r2SCAN+rVV10 gives AuCl6Rb2Rh in No. 225 a magnetic moment per atom of 0.00 Bohr magnetons per atom.
HSEsol gives AlRbSe2 in No. 15 a formation energy of -1.30 eV atom⁻¹.
r2SCAN gives F3NbTl in No. 221 a maximum local magnetic moment of 1.46 μB, a saturation magnetisation μ_0M_s of 0.00 T, an abs(P(EF)) of 0.0 % and an energy of the lowest non-ferromagnetic order relative to the ferromagnetic state of -13 meV per magnetic atom.
r2SCAN+U gives Cl8MnNi3 in No. 166 (remark: the magnetic order is undecided) a maximum local magnetic moment of 4.49 μB, a saturation magnetisation μ_0M_s of 0.00 T and an energy of the lowest non-ferromagnetic order relative to the ferromagnetic state of 0.0 meV per magnetic atom.
r2SCAN+rVV10 predicts that KRh2GeP in Pnma has a volume of 20.5 Å3/atom.
r2SCAN predicts that As2HgO6Zr in No. 148 has a magnetic moment per atom of 0.00 Bohr magnetons per atom.
In the lab, Br (solid, Cmce) shows a density of 3.937 g/cm³ (solid at melting point). r2SCAN+D3 gives Br in No. 225 a density of 5.24 g/cm³, a formation energy with respect to competing phases of 688 meV per atom and a density of states at the Fermi level of 1.62 per eV per atom.
r2SCAN gives Sr2ZnSi3 in Fmmm a magnetic moment per atom of 0.00 Bohr magnetons per atom.
r2SCAN+U gives La2MgMnO6 in R-3 a density of 6.45 g/cm³.
r2SCAN gives BeFe4P in No. 164 a volume of 10.5 Å3/atom.
Experimentally, CaLi2O4Si (I-42m) has a volume of 10.33 Å³/atom (diffraction). RPBE predicts that CaLi2O4Si in No. 121 (compare: mixture) has a V0 (RPBE) of 11.14 Å3/atom and a RPBE formation energy of -2.525 eV atom⁻¹.
HSE06+D3 predicts that F2H2MgO4S in No. 62 has a computed bandgap of 8.26 eV.
r2SCAN+rVV10 gives MgO3Se in No. 148 a magnetic moment per atom of 0.00 Bohr magnetons per atom.
PBE predicts that F4H3Li in No. 155 has a computed bandgap of 7.69 eV.
PBE gives Li2(N3)Cl in P21/m a volume of 18.1 Å3/atom.
r2SCAN+D4 gives S2Te in No. 61 a formation energy of 0.16 eV atom⁻¹.
In the lab, MnO4Se (Pnma) shows a volume of 13.39 Å³/atom (diffraction). r2SCAN+U+rVV10 gives MnO4Se in No. 62 a volume of 13.3 Å3/atom.
r2SCAN predicts that H2La2Se in No. 164 has a magnetic moment per atom of 0.00 Bohr magnetons per atom.
r2SCAN predicts that KGdPd6 in Fm-3m has a formation energy of -0.25 eV atom⁻¹.
r2SCAN predicts that CuNa6O6Pd2 in No. 12 (remark: the magnetic order is undecided) has a magnetic moment per atom of 0.00 Bohr magnetons per atom.
r2SCAN predicts that VCo2Zn in Fm-3m has a magnetic moment per atom of 0.00 Bohr magnetons per atom.
r2SCAN gives InNi4Yb in No. 216 a maximum local magnetic moment of 0.21 μB, a saturation magnetisation μ_0M_s of 0.11 T, an abs(P(EF)) of 40 % and an energy of the lowest non-ferromagnetic order relative to the ferromagnetic state of 2 meV per magnetic atom.
r2SCAN+U gives KV2O4 in Immm (remark: the magnetic order is undecided) a maximum local magnetic moment of 1.21 μB, a saturation magnetisation μ_0M_s of 0.41 T, an abs(P(EF)) of 100 % and an energy of the lowest non-ferromagnetic order relative to the ferromagnetic state of 0.0 meV per magnetic atom.
r2SCAN gives O4Rb2W in No. 12 a density of 4.86 g/cm³, a formation energy with respect to competing phases of -122 meV per atom and an E_coh of 5.34 eV atom⁻¹.
r2SCAN+D4 predicts that BrHgI in No. 29 has a volume of 36.7 Å3/atom.
r2SCAN+rVV10 predicts that Hg3S4Tl2 in No. 5 has a formation energy of -0.25 eV atom⁻¹.
r2SCAN predicts that ThUO2N2 in R-3m has a volume of 13.4 Å3/atom.
r2SCAN+rVV10 gives Bi2HgSe4 in No. 12 a computed lowest direct bandgap of 0.98 eV.
r2SCAN predicts that LaLiP2Sn in No. 62 has a volume of 24.5 Å3/atom.
r2SCAN gives Pb2PdTl2 in No. 128 a volume of 26.9 Å3/atom.
r2SCAN+U gives F3Fe2Li2O8S2 in No. 146 a density of 3.12 g/cm³ and a formation energy with respect to competing phases of 36 meV per atom.
r2SCAN gives BeGa3SbTe4 in No. 1 a magnetic moment per atom of 0.00 Bohr magnetons per atom.